Computed values

r2SCAN gives orthorhombic PtPd2MnO6 (Cmmm) (biaxially strained by +1.5% in the (001) plane, cell otherwise fixed) a theoretical band gap of 0.00 eV.

r2SCAN predicts that brownmillerite Sr2In2O5 (Ima2) (-1.6% uniaxial strain along [100]) has a theoretical band gap of 1.52 eV.

LDA gives trigonal SnWS2Se2 (P-3m1) a theoretical band gap of 0.00 eV.

DD-r2SCANH predicts that Al2Si2S3O3 (P1) has a theoretical band gap of 4.19 eV.

WC predicts that NbTi3Sb2P2 (P3m1) (+3% uniaxial strain along [0001], other dimensions held) has a theoretical band gap of 0.00 eV.

SCAN predicts that scheelite-type WBaO4 has a theoretical band gap of 5.19 eV.

r2SCAN predicts that tetragonal AlGaNiAg (P4mm) has a theoretical band gap of 0.00 eV.

r2SCAN predicts that orthorhombic GaAgRhCa2 (Imm2) has a theoretical band gap of 0.00 eV.

HSE06 predicts that AlB2N3 (Cm) (+2% biaxial strain in the (001) plane) has a theoretical band gap of 4.01 eV.

HSE06 gives rhombohedral AuRb2I (R3m) a theoretical band gap of 3.32 eV.

revPBE0 gives Mg4Zn3O7 (I4/mmm) (-3% biaxial strain in the (001) plane) a theoretical band gap of 4.30 eV.

r2SCAN+D3(BJ)-ATM gives orthorhombic Pd2MgCa2 (Immm) (biaxially strained by +2.4% in the (001) plane, cell otherwise fixed) a theoretical band gap of 0.00 eV.

HSE06 gives tetragonal RbMg4SbBi2 (P4/mmm) (keeping the CsMg4SbBi2 lattice) a theoretical band gap of 1.33 eV.

HSE06 gives α-AlF3 (R-3c) a theoretical band gap of 10.31 eV. When AlF3 (R-3c) is measured, the band gap is 11.0 eV (approximate value).

HSE06 predicts that monoclinic GaAlCu2Cl8 (C2) has a theoretical band gap of 4.13 eV.

optB88-vdW gives tetragonal Cd3Mg2Te5 (I-4m2) a theoretical band gap of 1.18 eV. Experiment gives Cd0.6Mg0.4Te (alloy, F-43m) a band gap of 2.35 eV (film, 5 K).